crystal  space group  system  theory  remark  computed E_g [eV]  experiment
tetragonal MgSn2ZnO4  #129  at 2 GPa  optB86b-vdW  -  1.4  -
Ga6N3P2As  P3m1  +2.4% biaxial strain in the (0001) plane, other dimensions held  r²SCAN  -  0.0  -
rhombohedral ordered W0.5Mo0.5B2  #166  +1.5% biaxial strain in the (10-10) plane, other dimensions held  LDA  -  0.0  -
tetragonal WReO6  #123  +1% uniaxial strain along [001]  AM05  -  0.0  -
monoclinic SrBaMg4Sb4  #10  -  HSE  -  1.4  -
orthorhombic Ag3PS4  #31  -  PBE0  -  3.0  band gap 2.43 eV (powder, diffuse reflectance)
monoclinic ordered Ga1.5Al0.5O3  #8  +3% biaxial strain in the (001) plane  GW (G₀W₀@PBE)  -  4.2  Ga1.5Al0.5O3 (alloy, monoclinic beta, C2/m): band gap 5.15 eV (film, XPS energy loss onset)
monoclinic Cs2AlGaS4  #5  +1.2% biaxial strain in the (001) plane  HSE06@PBE  -  4.3  -
HfTiPtSe6  P3m1  +1.5% biaxial strain in the (0001) plane  LDA  -  0.0  -
NbSe2  -  sheet, +2.4% uniaxial strain in its plane, at right angles to a shortest lattice vector  GFN1-xTB (tight binding)  -  0.0  -
SiGe  R3m  -3% biaxial strain in the (11-20) plane  mBJ  doubtful: the k-points may have missed a band edge, or a crossing of bands  0.5  Si0.5Ge0.5 (alloy, amorphous): optical gap 1.43 eV (film, hydrogenated a-Si,Ge:H, about 50 at.% Ge, magnetron sputtered, Tauc plot)
orthorhombic Pb2TiSnO6  #38  -  HSEsol  -  3.4  -
Ti3Sb  Pm-3n  -3% uniaxial strain along [110]  GGA-PBE  -  0.0  unstrained Ti3Sb (Pm-3n): band gap 0 eV (a metal, no gap)
MgZnHgTe3  Imm2  +2% biaxial strain in the (001) plane, other dimensions held  SCAN  -  0.7  -
orthorhombic TiTaSi4  #22  +3% uniaxial strain along [100]  GGA-PBEsol  -  0.0  -
trigonal TiCl2  #164  -  rVV10  -  0.0  -